Simulation summary

Crystal & Space group & System & Theory & Remark & Result & measured \\
\hline
tetragonal MoHfFeAl & P4mm, tetragonal & - & HSE06 & - & magnetization M 0.54 μ_B/atom & - \\
Hg2SnGeSb4 & I-4 & - & SevenNet-0 (machine-learned potential) & - & G$_{VRH}$ 7.13 GPa; Young's modulus (Voigt–Reuss–Hill average) 20.07 GPa; elastic constant C$_{11}$ 43.03 GPa; elastic constant C$_{12}$ 33.41 GPa; elastic constant C$_{13}$ 32.43 GPa; elastic constant C$_{33}$ 43.12 GPa & - \\
tetragonal CdSnAs$_2$ & P$\bar{4}$m2, tetragonal & - & PET-OMAD-S (machine-learned potential) & - & volume per atom 28.0 Å³/atom & - \\
scheelite-type ScVO$_4$ & - & +0.75% isotropic strain within the (001) plane & vdW-DF2 & - & energy relative to the unstrained structure 0.150 meV per atom; average in-plane stress (σ$_{xx}$ + σ$_{yy}$)/2 (tensile > 0) 2.021 GPa & - \\
orthorhombic MgSn$_2$BiAs & Cmc2$_1$, orthorhombic & - & sX-LDA & - & calculated band gap E$_g$ 0.00 eV & - \\
rhombohedral ScGaAl$_2$N$_4$ & R3m, rhombohedral & +1.5% isotropic strain within the (0001) plane & SOGGA & - & volume per atom 11.8 Å³/atom & - \\
hexagonal MoIr & P$\bar{6}$m2, hexagonal & - & r²SCAN & - & density of states within about 0.2 eV of the Fermi energy 0.741 states/eV per atom; mean Fermi velocity ⟨v$_F$⟩ 6.063 10⁵ m/s; directionally averaged bare plasma frequency 7.432 eV; Drude ħω_p (ab-plane component) 7.558 eV; c-axis Drude plasma frequency 7.176 eV; direction-averaged resistivity scaling figure of merit (ρ$_{0λ}$) 5.988 10⁻¹⁶ Ω m² & - \\
Hg6S3SeTe2 & C2/m & on the lattice of Pb6S3SeTe2 & HSE06 & doubtful: a control may not isolate what it is meant to, or may not be quite as described & calculated band gap E$_g$ 0.00 eV & - \\
CoNi3Cu2In2 & Fmmm & - & PET-OMat-S (machine-learned potential) & doubtful: the cell and its end members may not have kept one structure & mixing enthalpy with respect to P4/mmm Ni$_2$CuIn and P4/mmm Co$_2$CuIn 8.811 meV per atom & - \\
tetragonal TaPd$_2$Ni & P4/mmm, tetragonal & -1.2% isotropic strain within the (001) plane & HSE06 & - & volume per atom 14.1 Å³/atom & - \\
monoclinic CoSiP$_2$ & C2, monoclinic & - & vdW-DF2 & - & volume per atom 17.9 Å³/atom & - \\
PNO & I212121 & +2% biaxial strain in the (010) plane & PET-MAD-S 1.6 (machine-learned potential) & - & energy relative to the unstrained structure 6.198 meV per atom; average in-plane stress (σ$_{xx}$ + σ$_{yy}$)/2 (tensile > 0) 3.790 GPa & - \\
tetragonal SrLa$_2$S$_2$F$_4$ & I4/mmm, tetragonal & - & HSE06 & - & formation energy per atom -3.58 eV per atom & - \\
Ba2WO5 & Pnma & +3% uniaxial strain along [001], other dimensions held & r²SCAN & - & calculated smallest valence-to-conduction band gap at the same k-point 3.298 eV & unstrained Ba2WO5 (Pnma): band gap 3.9 eV (powder, UV-vis diffuse reflectance) \\
hexagonal BaCuGa & P$\bar{6}$m2, hexagonal & - & r²SCAN & - & volume per atom 26.7 Å³/atom & - \\
trigonal KLiBe$_2$As$_2$ & P$\bar{3}$m1, trigonal & - & PET-OMAD-S+D3(BJ) (machine-learned potential) & doubtful: it relaxed to a cell whose proportions differ from the given one's by over 8% & volume per atom 16.4 Å³/atom & - \\
orthorhombic MgZr$_2$Ta & Cmmm, orthorhombic & - & HSE12s & doubtful: it relaxed to a cell whose proportions differ from the given one's by over 8% & volume per atom 22.2 Å³/atom & - \\
tetragonal MgAg$_4$Zn$_2$Ga & P4/mmm, tetragonal & - & r²SCAN & - & volume per atom 16.3 Å³/atom & - \\
orthorhombic CdZn$_3$Se$_3$Te & Pmm2, orthorhombic & - & HSE06 & - & formation energy per atom -0.77 eV per atom & - \\
PbCd2SeTe2 & Cm & -1.5% uniaxial strain along [010] & r²SCAN & - & volume per atom 36.2 Å³/atom & - \\
tetragonal NaCu$_2$PSe$_4$ & I$\bar{4}$2m, tetragonal & - & PET-MAD-S 1.6+D3(BJ) (machine-learned potential) & - & elastic constant C$_{44}$ 19.15 GPa; polycrystalline Poisson's ratio ν (Hill average) 0.372; isotropic aggregate V$_P$ 3.837 km/s; speed of sound (shear waves, polycrystal) 1.730 km/s; Debye temperature derived from elastic moduli 207.8 K & - \\
rhombohedral InAl$_3$BN$_5$ & R3m, rhombohedral & - & PET-OMat-S (machine-learned potential) & - & formation energy per atom -0.80 eV per atom & - \\
tetragonal MoB & I4$_1$/amd, tetragonal & +1.6% (100) biaxial strain, out-of-plane dimension fixed & r²SCAN & without LO-TO splitting & top zone-centre optical mode 653 cm^-1 & - \\
hexagonal CsBeSb & P$\bar{6}$m2, hexagonal & - & AM05 & - & volume per atom 31.6 Å³/atom & - \\